DFT results

With r2SCAN, we obtain for Y₃Sn₄ in Cmcm, no. 63 a states at the Fermi level per eV per atom of its element (Y 4d) of 0.47, a states at the Fermi level per eV per atom of its element (Sn 5s) of 0.019 and a states at the Fermi level per eV per atom of its element (Sn 5p) of 0.16. With r2SCAN, we obtain for CaYCu4 in Immm an elastic constant (C44) of 21.8 GPa, an elastic constant (C55) of 21.1 GPa and an elastic constant (C66) of 16.4 GPa. With r2SCAN, we obtain for La₂Ag₄ZnGa₃ in P-4m2, no. 115 a states at the Fermi level of 0.64 per eV per atom. With HSE06, we obtain for Ba2NdInS5 in Cmc21 (remark: 4f levels left out) a calculated least direct gap of 2.57 eV. Calculations on MgAgZn₂ in Pmmn, no. 59 with r2SCAN yield a volume of 16.0 Å³ per atom. With r2SCAN, we obtain for Ce₂Ac₃UN₆ in C2/m, no. 12 a nearest neighbours (U–N) of 2.30 Å, a nearest neighbours (Ce–N) of 2.54 Å and a nearest neighbours (Ac–N) of 2.71 Å. With r2SCAN, we obtain for NiPdCuAl in F-43m, no. 216 an electrons per atom (filled shells, Ni 3d) of 9.0, a band centre from the Fermi level (filled shells, Ni 3d) of -1.75 eV, an electrons per atom (filled shells, Pd 4d) of 9.4, a band centre from the Fermi level (filled shells, Pd 4d) of -4.00 eV, an electrons per atom (filled shells, Cu 3d) of 9.7 and a band centre from the Fermi level (filled shells, Cu 3d) of -2.88 eV. Calculations on AgAsSe₂ in P3m1, no. 156 with r2SCAN+rVV10 yield a mean Bader basin volume (Ag) of 23.4 Å³, a mean Bader basin volume (As) of 23.0 Å³ and a mean Bader basin volume (Se) of 29.9 Å³. With r2SCAN, we obtain for Na₅GaGe₂ in P2₁/m, no. 11 a field gradient Vzz (Ga) of -17.5 ×10²¹ V/m², a field gradient's asymmetry (Ga) of 0.03, a quadrupole coupling size (Ga) of 72.4 MHz and a highest NQR line (Ga) of 36.2 MHz. Calculations on Ba3Zr2O6 in I4/mmm with r2SCAN yield a states at the Fermi level of 0.10 per eV per atom. Calculations on ZrCoGe in P4/nmm, no. 129 with r2SCAN yield a states at the Fermi level per eV per atom of its element (Zr 4d) of 0.45, a states at the Fermi level per eV per atom of its element (Co 3d) of 0.53, a states at the Fermi level per eV per atom of its element (Ge 4s) of 0.011 and a states at the Fermi level per eV per atom of its element (Ge 4p) of 0.21. With r2SCAN, we obtain for Li₇Sn₂ in Cmmm, no. 65 an elastic constant (C11) of 56.8 GPa, an elastic constant (C12) of 20.0 GPa, an elastic constant (C13) of 12.5 GPa, an elastic constant (C22) of 68.1 GPa, an elastic constant (C23) of -7.0 GPa and an elastic constant (C33) of 84.0 GPa. With r2SCAN+rVV10, we obtain for AgSbS₂ in P2₁/m, no. 11 a nearest neighbours (Ag–S) of 2.40 Å and a nearest neighbours (Sb–S) of 2.45 Å. Calculations on C18H14BrN3O2 in P-1 with r2SCAN+rVV10 yield an electrons per atom (filled shells, C 2p) of 2.7, a band centre from the valence band top (filled shells, C 2p) of -5.32 eV, an electrons per atom (filled shells, H 1s) of 0.7, a band centre from the valence band top (filled shells, H 1s) of -6.00 eV, an electrons per atom (filled shells, O 2p) of 4.6 and a band centre from the valence band top (filled shells, O 2p) of -3.66 eV. With r2SCAN, we obtain for Na3AlAs2 in Ibam a r2SCAN gap without the coupling of 1.50 eV. With r2SCAN+rVV10, we obtain for PdVTe2 in Pmna a quadrupole coupling size (V) of 2.25 MHz and a highest NQR line (V) of 0.482 MHz. With r2SCAN, we obtain for SrMgAu₂Ga in I-4m2, no. 119 a quadrupole coupling size (Mg) of 0.346 MHz, a highest NQR line (Mg) of 0.104 MHz, a field gradient Vzz (Ga) of -1.50 ×10²¹ V/m², a field gradient's asymmetry (Ga) of 0.00, a quadrupole coupling size (Ga) of 6.20 MHz and a highest NQR line (Ga) of 3.10 MHz. With r2SCAN+rVV10, we obtain for CuSnSbTe₃ in P2₁/m, no. 11 a formation energy of -0.11 eV per atom. With r2SCAN+rVV10, we obtain for C₈H₈Cu₂N₈ in P2₁/c, no. 14 a bulk over shear modulus of 3.21, a longitudinal sound speed of 4.79 km/s, a transverse sound speed of 2.25 km/s, a mean sound speed of 2.53 km/s, a Debye temperature of 341 K and a minimum lattice thermal conductivity of 1.1 W/(m K). Calculations on LiMgRhO₄ in Imma, no. 74 with r2SCAN shifted to the HSE06 gap yield a refractive index at 589 nm (along a) of 2.41, a refractive index at 589 nm (along b) of 2.79 and a refractive index at 589 nm (along c) of 3.46. Calculations on orthorhombic AgF₂ with GW (G0W0 from r2SCAN) yield a calculated band gap of 1.89 eV. In experiments on AgF2 (Pbca), the band gap is 2.2 eV (alpha-AgF2, ceramic, spectroscopic ellipsometry). With r2SCAN, we obtain for SrPd₅ in P6/mmm, no. 191 a states at the Fermi level per eV per atom of its element (Sr 4d) of 0.18 and a states at the Fermi level per eV per atom of its element (Pd 4d) of 0.90. With r2SCAN, we obtain for Li₂ZnPdF₈ in Cmmm, no. 65 an electron effective mass of 8.00 electron masses. Calculations on Sc₃Cu in Immm, no. 71 with r2SCAN yield an interband ε2 (0.5 eV) of 70, an interband ε2 (0.75 eV) of 44, an interband ε2 (1 eV) of 25, an interband ε2 (1.25 eV) of 17, an interband ε2 (1.5 eV) of 17 and an interband ε2 (2 eV) of 13.